{"formula": "NiTa2O6", "sg": "P42/mnm", "xc": "r²SCAN+rVV10", "largest spin moment on one atom [μB]": 1.686, "expt.": "ordered moment = 1.6 μB (for Ni, 1.5 K, neutron powder diffraction)"}
{"formula": "Ag2Cu7", "sg": "I4/mmm", "case": "(001) surface, 15.2 Å film", "xc": "DFT (PBEsol)", "work function [eV]": 4.5}
{"formula": "m-lanthanum niobate", "case": "(110) surface, 14.6 Å film", "xc": "DFT (PBEsol)", "electron affinity [eV]": 1.4}
{"formula": "RhPdZnGa intermetallic", "sg": "P4mm, tetragonal", "case": "(110) surface, 8.6 Å film", "xc": "HSE12", "remark": "doubtful: it includes the strain energy of another functional's geometry", "surface energy [J/m2]": 1.4}
{"formula": "AgTl2CrCl6 (silver thallium chromium chloride)", "sg": "C2/m, monoclinic", "xc": "PET-OMat-S (machine-learned potential)", "volume [Å³/atom]": 26}
{"formula": "barium thiosilicate", "sg": "P21/m, monoclinic", "case": "Vac_Ba^0 (11-fold site), 28-atom cell, from the pure elements", "xc": "DFT (PBEsol)", "remark": "doubtful", "formation energy [eV]": 7.5}
{"formula": "YCu4Ga intermetallic", "sg": "Cmmm, orthorhombic", "case": "In_Ga, 1 in 6", "xc": "PET-OMat-S (machine-learned potential)", "substitution energy [eV]": 0.7}
{"formula": "Mg3Pt12Au intermetallic", "sg": "P4/mmm, tetragonal", "case": "Li_Mg (site 1 of 2), 1 in 6", "xc": "hybrid DFT (HSE06)", "substitution energy [eV]": 1.0}
{"formula": "As1 F1 La1 Rh1", "sg": "P4/nmm, tetragonal", "case": "(101) surface, 3.6 Å film", "xc": "HSE12s", "electron affinity [eV]": 3.6}
{"formula": "MgTiNi intermetallic", "sg": "P4/nmm, tetragonal", "xc": "DFT (PBEsol)", "volume [Å³/atom]": 15}
{"formula": "AgNCO", "sg": "R-3", "case": "In substituting for Ag, 8.33% In", "xc": "DFT (PBEsol)", "calculated widest gap near the Fermi level [eV]": 2.256, "calculated gap between filled and empty levels [eV]": 2.256}
{"formula": "Al8C3N4", "sg": "R-3m", "case": "Li substituting for Al (next to 1 C and 3 N), 1 in 24", "xc": "DFT (r2SCAN)", "lattice constant a [Å]": 3.208, "lattice constant c [Å]": 55.82, "mean distance from the doped site to its 4 nearest neighbours [Å]": 2.101, "change in volume per atom [%]": 0.432}
{"formula": "ScZr4Zn5 intermetallic", "sg": "P4/mmm, tetragonal", "case": "Vac_Zn^0 (site 3 of 3), 40-atom cell", "xc": "DFT (PBEsol)", "density of states within about 0.4 eV of the Fermi level [states/eV per atom]": 0.741}
{"formula": "ZrMoGe", "sg": "Pnma", "case": "(001) surface, 16.6 Å film", "xc": "r²SCAN-L", "work function [eV]": 4.1}
{"formula": "CaSb (calcium antimonide)", "sg": "R3m, rhombohedral", "case": "(11-20) surface, 7.2 Å film", "xc": "hybrid DFT (HSE06)", "calculated smallest direct gap [eV]": 0.392}
{"formula": "MgAl2O4 spinel", "sg": "Fd-3m", "case": "Ge substituting for Al, 1 in 16", "xc": "hybrid DFT (HSE06)", "calculated widest gap near the Fermi level [eV]": 4.247, "calculated gap between filled and empty levels [eV]": 1.184, "net spin moment of the cell [μB]": 1, "largest spin moment on one atom [μB]": 0.297}
{"formula": "SrMnRhGe2 (strontium manganese rhodium germanide)", "case": "(100)-oriented film, about 8 Å thick, with Ti for the outermost Mn", "xc": "DFT (r2SCAN)", "net magnetic moment [μB/atom]": 0.5}
{"formula": "CaLa2Se4 (calcium lanthanum selenide)", "sg": "I-42d, tetragonal", "xc": "hybrid DFT (HSE06)", "calculated widest gap near the Fermi level [eV]": 2.658, "calculated gap between filled and empty levels [eV]": 2.658}
{"formula": "Ni13Au3", "sg": "Amm2", "case": "Pt substituting for Au (next to 2 Au and 10 Ni), 1 in 6", "xc": "DFT (LDA)", "remark": "doubtful: the average over energy may be far from the value at the Fermi level itself, and can even change the other way", "spin polarisation near the Fermi level [%]": -59.57}
{"formula": "VSn2O6", "sg": "C2/m", "xc": "DFT (PBEsol)", "bulk modulus [GPa]": 138}
{"formula": "Be1 Ge1 N2", "sg": "Pna21, orthorhombic", "case": "(100) surface, 5.1 Å film", "xc": "DFT (r2SCAN)", "surface energy [J/m2]": 1.8}
{"formula": "ScSbSe2Te", "sg": "Cm", "case": "sheet, 1 layer", "xc": "rVV10", "remark": "doubtful", "ionization energy [eV]": 5.3}
{"formula": "InAl8 intermetallic", "sg": "I4/mmm, tetragonal", "case": "(001) surface, 8.0 Å film", "xc": "r²SCAN+SOC", "remark": "doubtful", "density of states within about 0.2 eV of the Fermi level [states/eV per atom]": 0.460}
{"formula": "Mg2ZrFeRh4 intermetallic", "sg": "P4/mmm, tetragonal", "case": "Sn_Mg (site 1 of 2), 1 in 8", "xc": "PET-OMat-S (machine-learned potential)", "substitution energy [eV]": -0.2}